| formula | space group | case | functional | result | expt. |
|---|---|---|---|---|---|
| Li2ZnGeS4 | Pc, no. 7 | - | r²SCAN | crystal density 2.90 g cm⁻³; E$_{hull}$ (compound itself excluded from the hull) -24 meV per atom; atomization energy per atom 3.58 eV per atom | Li2ZnGeS4 (α, orthorhombic): density = 2.922 g/cm³ (calculated from X-ray cell) |
| Ti$_{2}$Be$_{2}$C$_{3}$ | R$\bar{3}$m, rhombohedral | - | r²SCAN | V/N 8.7 Å3/atom | - |
| beryllium-doped CuGaSe$_{2}$ with a dopant concentration of 10^19 cm⁻³, grown at 850 °C with anion and copper shares of 1 and 1 respectively | - | - | VASP (PBEsol with hybrid band edges) | base-10 logarithm of the hole concentration per cm³ 18.37; acceptor transition level relative to the VBM 0.0578 eV; supersaturation expressed as a chemical potential difference -0.430 eV | - |
| TlPb2O2Br3 | C2/m | (001) surface | optB86b-vdW | ionization potential (IP) 6.70 eV | - |
| LiScO$_{2}$ | I4$_{1}$/amd, tetragonal | - | r²SCAN | crystal density 3.44 g cm⁻³; E$_{hull}$ (compound itself excluded from the hull) -67 meV per atom; atomization energy per atom 6.07 eV per atom | - |
| BaZr$_{2}$TeSe$_{3}$ | I4/mmm, tetragonal | (001) surface | r2SCAN+rVV10 | workfunction 3.98 eV | - |
| Lu2Os | I4/mmm | - | GGA-PBE | total magnetic moment per atom 0.00 μB per atom | - |
| SrPd$_{5}$ | P6/mmm, hexagonal | (11$\bar{2}$0) surface | r²SCAN | surface energy γ 1.39 J/m2 | - |
| MgBrCl | P$\bar{3}$m1, trigonal | - | r²SCAN | optical dielectric constant 2.88 | - |
| SrNiF6 | R-3m | - | r2SCAN, with faces that a learned potential relaxed and DFT didn't | E$_{form}$ of a 5 nm particle from MLFF-relaxed slabs not re-relaxed in DFT -2.700 eV per atom | - |
| LaIrGaSn2 | P4/nmm, no. 129 | - | BEEF-vdW | V/N 24.4 Å3/atom | - |
| FeSi-type PtGa | - | (100) surface | r²SCAN | surface energy γ 1.15 J/m2 | - |
| tetragonal NbO(PO$_{4}$) | - | (001) surface | HSE06, with the vacuum from r2SCAN | IP_HSE06 10.17 eV; electron affinity (EA) from the HSE06 hybrid functional 5.20 eV | - |
| CsTh$_{2}$N$_{3}$ | P$\bar{3}$m1, trigonal | - | r2SCAN+rVV10 | crystal density 8.65 g cm⁻³; E$_{hull}$ (compound itself excluded from the hull) 29 meV per atom; atomization energy per atom 6.12 eV per atom | - |
| CuGaSe$_{2}$ with a CuGaS$_{2}$ content of 27% and sodium doping of 10^18 cm⁻³, for a growth temperature of 575 °C, an anion share of 0.9 and a copper share of 0.9 | - | - | VASP (PBEsol) | supersaturation expressed as a chemical potential difference -0.0946 eV | - |
| LiTiON | P$\bar{3}$m1, trigonal | - | HSE | computed minimum direct band gap 2.65 eV | - |
| baddeleyite-type NbON | - | - | r2SCAN+rVV10 | total magnetic moment per atom 0.00 μB per atom | - |
| cadmium defect in Al$_{10}$Ga$_{26}$N$_{36}$ | - | - | VASP (PBE) | defect level (VBM = 0) 0.5102 eV; log₁₀ C$_{p}$ -7.36 cm³/s; peak temperature in deep level transient spectroscopy 262 K; luminescence photon energy 3.25 eV | - |
| SrPd6Bi | P4/mmm | - | r²SCAN | ΔE$_{f}$ -0.31 eV per atom | - |
| TaGa3 | I4/mmm | - | r²SCAN | crystal density 10.41 g cm⁻³; E$_{hull}$ (compound itself excluded from the hull) 5 meV per atom; atomization energy per atom 4.32 eV per atom; total DOS at the Fermi energy 0.16 per eV per atom | - |
| ScGaO3 | P63cm | - | r²SCAN | ΔE$_{f}$ -2.97 eV per atom | - |
| PbIBr | Pnma, orthorhombic | - | r2SCAN+rVV10 | V/N 33.6 Å3/atom | - |
| CaSnO$_{3}$ | R$\bar{3}$, rhombohedral | - | r2SCAN+rVV10 | computed band gap E$_{g}$ 3.79 eV | band gap = 4.4 eV (powder, optical absorption) |
| MgHgBi | Pnma, orthorhombic | - | r²SCAN | ΔE$_{f}$ -0.08 eV per atom | - |